DFT results

formula  symmetry  case  experiment  functional  volume [Å3/atom]
orthorhombic Ag1 K1 O2 Rb2  Ibam  -  -  r2SCAN  22.6
hexagonal As2 Ni3 Sb1 Sc3  P6̄2m  -  -  PBE  16.3
cubic Cl1 K1 O4 Os1  F4̄3m  -  -  r²SCAN+rVV10  17.6
hexagonal C3 Mo2 Ti1  P6₃/mmc  -  -  r2SCAN  10.2
AcPt2Tl  Pmma  -  -  r2SCAN  24.1
hexagonal Cu1 F4 Rb1  P6̄2m  -  -  r2SCAN  15.1
monoclinic As1 Cu4 K1 S4  P2₁  -  volume = 19.65 Å³/atom (293 K, diffraction)  PBE  20.0
ScIr2B2  Fddd  no spin  -  r2SCAN  13.8
monoclinic As2 S5 Sn1  C2  -  -  PBE  38.7
Se2Br  Cm  -  -  r²SCAN+D4  34.0
cubic La1 Pt1 Sb1  F4̄3m  -  -  r2SCAN  26.6
monoclinic La3 Ni5 Zn4  Cm  ISPIN = 1  -  r2SCAN  16.9
triclinic CH₃NH₃Br₂  P1̄  -  -  r²SCAN+D4  13.9
trigonal Cd5 La1 Sb4  P3̄m1  -  -  r2SCAN  29.2
tetragonal C2 Nb3 Re2 W3  P4mm  ISPIN = 1  -  r2SCAN  14.1
orthorhombic Ba1 F6 Hf1  Cmme  -  -  PBE0  15.1
BiNbO4  I41/amd  -  BiNbO4 (P-1): volume = 13.55 Å³/atom (diffraction)  r²SCAN+rVV10  15.5
monoclinic Li1 O2 V1  Cm  ISPIN = 1  -  r²SCAN+U  8.4
tetragonal Hf2 Ni7 Si5  I4/mmm  -  -  r2SCAN  12.5
monoclinic Ge1 Mn1 Te3  C2/m  -  -  r2SCAN  30.3
orthorhombic Mn1 Na2 O4  Fddd  -  -  r²SCAN+U  13.5
orthorhombic Cs2 Pt1 Sb2  Cmcm  -  -  HSEsol  40.1
LiMnSbO4  P4/nmm  -  -  r²SCAN+U  11.7
rhombohedral Ca1 H6 Th1  R3̄m  -  -  r2SCAN  9.9